Calculated properties

SevenNet-0 (machine-learned potential) gives a neutral oxygen vacancy (site 1 of 2) in rhombohedral GaLu3O6 (space group R-3, no. 148) (40-atom cell, from the pure elements) an E_form of 6.25 eV. DFT (PBE) predicts that a neutral Li vacancy (2-fold site) in Li3As (space group P6/mmm) (32-atom cell) (remark: doubtful: the moment doesn't fit the electron count, so bands are partly filled on this k-mesh) has a total magnetic moment per cell of 0.651 μB and a largest on-site spin moment of 0.110 μB. HSE06@PBE gives the (10-10) surface of Li3N (space group P6/mmm) (9.4 Å film) a calculated lowest direct band-gap energy E_dir of 2.097 eV. r2SCAN meta-GGA predicts that hafnium-site sodium in orthorhombic HfNTi (space group Cmmm, no. 65) (1 in 8) (remark: doubtful: it includes the strain energy of another functional's geometry) has an energy of substitution of 3.15 eV. DFT (PBE) predicts that monoclinic Na2O3Ru (space group C2/m, no. 12) has a calculated bandgap of 0.00 eV. MACE-MPA-0 (machine-learned potential) gives orthorhombic CGe3Pb3Sn (space group Amm2, no. 38) a bulk modulus of 50 GPa. DFT (PBE) predicts that the pseudobrookite-type MgO5Ti2(001) surface (15.0 Å film) has a CBM depth below vacuum of 3.83 eV. revTPSS gives a neutral phosphorus-on-silicon antisite defect in cubic P4Si3 (space group I-43d, no. 220) (28-atom cell) a DOS near E_F (about ±0.4 eV) of 0.215 states/eV per atom. r2SCAN meta-GGA predicts that As substituting for Si (next to 4 Pd, 2 Pt and 2 Si) in PtPdSi2 (space group Pmc21) (under +2.4% of biaxial strain in the (010) plane (on the ordered crystal's own axes), 25% As) has a DOS near E_F (about ±0.4 eV) of 0.312 states/eV per atom. DFT (PBE) gives oxygen-site nitrogen in orthorhombic Cu2O (space group Cmme, no. 67) (under +2.4% of biaxial strain in the (110) plane, 12.5% N) a cell parameter along the b axis of 6.239 angstrom, a unit-cell edge length c of 4.412 angstrom, an average nearest-neighbor distance at the 4-coordinate dopant site of 1.824 angstrom and a per-atom volume change ΔV/V_0 of -0.728 %. HSE06 hybrid DFT predicts that the trigonal CsF6RbSn(11-20) surface (space group P3m1, no. 156) (6.2 Å film) has a CBM depth below vacuum of 1.94 eV. HSE06 hybrid DFT gives As substituting for Se (site 3 of 3) in TiSn2Se6 (space group P-3m1) (1 in 24) a calculated largest gap near E_F of 0.310 eV and a calculated E_LUMO − E_HOMO of 0.000 eV. DFT (PBEsol) gives palladium-site platinum in B2 LiPd (1 in 16) a unit-cell parameter a of 2.937 angstrom, an average nearest-neighbor distance at the 8-coordinate dopant site of 2.540 angstrom and a per-atom volume change ΔV/V_0 of -0.206 %. WC predicts that the trigonal LaO3Y(11-20) surface (space group P3m1, no. 156) (7.6 Å film) (remark: doubtful: it includes the strain energy of another functional's geometry) has a specific surface energy of 1.24 J/m2. DFT (PBE) gives tetragonal CHfNZr (space group P4/mmm, no. 123) a unit-cell parameter a of 3.271 angstrom, a unit-cell edge length c of 4.620 angstrom, a calculated density of 9.932 g/cm3, a ⟨d_NN⟩ of 2.310 angstrom and a minimum atomic pair distance r_min of 2.310 angstrom. DFT (PBEsol) predicts that the (110) surface of Ni2MnIn (space group Fm-3m) (4.3 Å film) has a work function Φ of 4.28 eV. When AsIn (F-43m) is measured, the electron affinity is 4.9 eV. DFT (PBE) predicts that the cubic AsIn(001) surface (space group Pa-3, no. 205) (11.1 Å film) has a CBM depth below vacuum of 4.37 eV. Experiment gives Na2O (Fm-3m) a formation enthalpy of -414.22 kJ/mol (298.15 K). r2SCAN meta-GGA gives Na2O (space group Fm-3m) (remark: doubtful: it includes the strain energy of another functional's geometry) a heat of formation of -1.41 eV/atom. In experiments on MgCr2O4 (I41/amd), the ordered moment is 1.63 μB (for Cr, neutron powder diffraction). r2SCAN meta-GGA predicts that MgCr2O4 (space group I41/amd) has a largest on-site spin moment of 2.834 μB. DFT-LDA predicts that monoclinic Se8TiWZr2 (space group C2/m, no. 12) (remark: doubtful: it includes the strain energy of another functional's geometry) has a heat of formation of -1.03 eV/atom. PBEsol+D3(BJ) predicts that orthorhombic BGa3P3Sb (space group Pmm2, no. 25) has a DOS near E_F (about ±0.4 eV) of 0.080 states/eV per atom. DFT (PBEsol) predicts that the α-PbO2-type GeO2(100) surface (6.5 Å film) has a specific surface energy of 1.63 J/m2. PET-OMat-S+D3(BJ) (machine-learned potential) gives a sheet of CuGaI4 (space group C2/m) (1 layer) a cleavage energy E_cl of 0.29 J/m2. DFT (PBEsol) predicts that the rhombohedral Ge5SSe2Te2(11-20) surface (space group R3m, no. 160) (8.0 Å film) has a specific surface energy of 0.30 J/m2.